First-principles data

We ran r2SCAN on Tl4CaF6 (R-3) and found that its magnetic moment is 0.0 μB/atom.
We ran r2SCAN+rVV10 on vacancy-ordered double perovskite Cs2PtCl6 and found that its volume is 29 Å³/atom. In experiments on it, the volume is 29.41 Å³/atom (diffraction).
When Be4H3Cl5 (P2, #3) is calculated with r2SCAN, the calculated least direct gap is 6.51 eV.
When InMoO4 (indium molybdenum oxide) (C2/m, #12) is calculated with r2SCAN+rVV10, the formation energy is -2.0 eV/atom.
We ran r2SCAN+rVV10 on Na3AsS3 (P213) and found that its formation energy is -1.0 eV/atom.
We ran r2SCAN+rVV10 on Hg(OH)F (R3m, #160) and found that its magnetic moment is 0.0 μB/atom.
We ran r2SCAN+rVV10 with independent particles and HSE06's gap, where absorption reaches 1 per μm on KCuS (P63/mmc) and found that its photon energy at which absorption reaches 1 per μm is 1.74 eV.
We ran PBE on YCo3Ge2 (yttrium cobalt germanide) (P6/mmm, #191) and found that its spin polarisation of the current, negative for the minority spin is 0.0 %.
We ran r2SCAN with independent particles and HSE06's gap, where absorption reaches 1 per μm on BaCuInS3 (Cmcm) and found that its photon energy at which absorption reaches 1 per μm is 1.58 eV.
We ran HSE06 on SnGeO4 (Cmmm) and found that its formation energy is -1.6 eV/atom.
When MgBeSi2C3 (P6_3/mmc, #194) is calculated with r2SCAN, the density is 3.08 g/cm³, the energy above competing phases is 95 meV/atom and the cohesive energy is 5.52 eV/atom.
We ran r2SCAN on FeRhAl2 (I4/mmm) and found that its density is 6.81 g/cm³, its cohesive energy is 5.00 eV/atom and its states at Fermi level is 0.225 per eV per atom.